First-principles data

Calculations on NaTh4Se5 (space group I4/mmm) with DFT-r2SCAN yield an E_form of -1.73 eV atom⁻¹.
Calculations on Ba3Si2As4 (space group C2/c) with derived from a search for surface states (r²SCAN) yield a semilocal Eg(surface)/Eg(bulk) of 100 %.
With r²SCAN+U, we obtain for Magnéli phase V9O17 a volume per atom of 10.0 Å^3/atom. When V9O17 (P-1) is measured, the volume is 9.96 Å³/atom (diffraction).
Calculations on the (102) face of Tb2PdAg (space group P4/mmm) with DFT-r2SCAN yield a work function Φ of 3.19 eV.